With LDA, we obtain for a sheet of ZrSe2 in R-3m (4 layers) an ionization potential (IP) of 5.79 eV. Experiment gives ZrSe2 (P-3m1) an ionisation energy of 6.12 eV (single crystal, (001) face, photoemission).
With HSE06, we obtain for Y<sub>2</sub>AuP<sub>2</sub>O(110) surface in #12 (11.5 Å film) an ionization potential (IP) of 3.56 eV.
Calculations on the (100) surface of In3Al2Sb5 in I-4m2 (9.0 Å film) with PBEsol yield an ionization potential (IP) of 4.64 eV.
Calculations on the (001) surface of YGaF6 in Fm-3m (8.1 Å film) with BLYP yield an ionization potential (IP) of 8.59 eV.
Calculations on InAlTe<sub>3</sub>(010) surface in #9 (12.9 Å film) with TASK yield an ionization potential (IP) of 5.27 eV.
Calculations on an ultrathin sheet of YPSe<sub>4</sub> in #2 (1 layer) with LDA yield an ionization potential (IP) of 6.16 eV.
With PBEsol, we obtain for the (010) surface of CuGeSiP3 in Cm (3.7 Å film) an ionization potential (IP) of 5.24 eV.
With HSE12s, we obtain for Cs<sub>3</sub>TaO<sub>4</sub>(100) surface in #121 (12.2 Å film) an ionization potential (IP) of 5.55 eV.
Calculations on Zr<sub>2</sub>NiS<sub>4</sub>(010) surface in #8 (7.3 Å film) with r²SCAN+rVV10 yield an ionization potential (IP) of 4.80 eV.
With r²SCAN, we obtain for CdSiN<sub>2</sub>(110) surface in #122 (6.7 Å film) an ionization potential (IP) of 5.59 eV.
With HSE06, we obtain for a sheet of CaMnCl6 in C2 (2 layers) an ionization potential (IP) of 8.75 eV.
Calculations on ordered LiBr<sub>0.5</sub>I<sub>0.5</sub>(110) surface in #122 (6.4 Å film) with HSEsol yield an ionization potential (IP) of 7.28 eV.
With HSEsol, we obtain for a N-on-O substitution (N<sub>O</sub>) in a sheet of TeO<sub>3</sub> (1 in 24) an ionization potential (IP) of 9.68 eV.
Calculations on the (100) surface of Zn4O3S in I-42m (9.6 Å film) with PBEsol yield an ionization potential (IP) of 4.88 eV.
With TASK, we obtain for Li<sub>9</sub>BiSb<sub>2</sub>(001) surface in #71 (13.9 Å film) an ionization potential (IP) of 3.67 eV.
Calculations on ordered Mg<sub>0.5</sub>Zn<sub>0.5</sub>Se(110) surface in #33 (10.7 Å film) with optB88-vdW yield an ionization potential (IP) of 5.83 eV.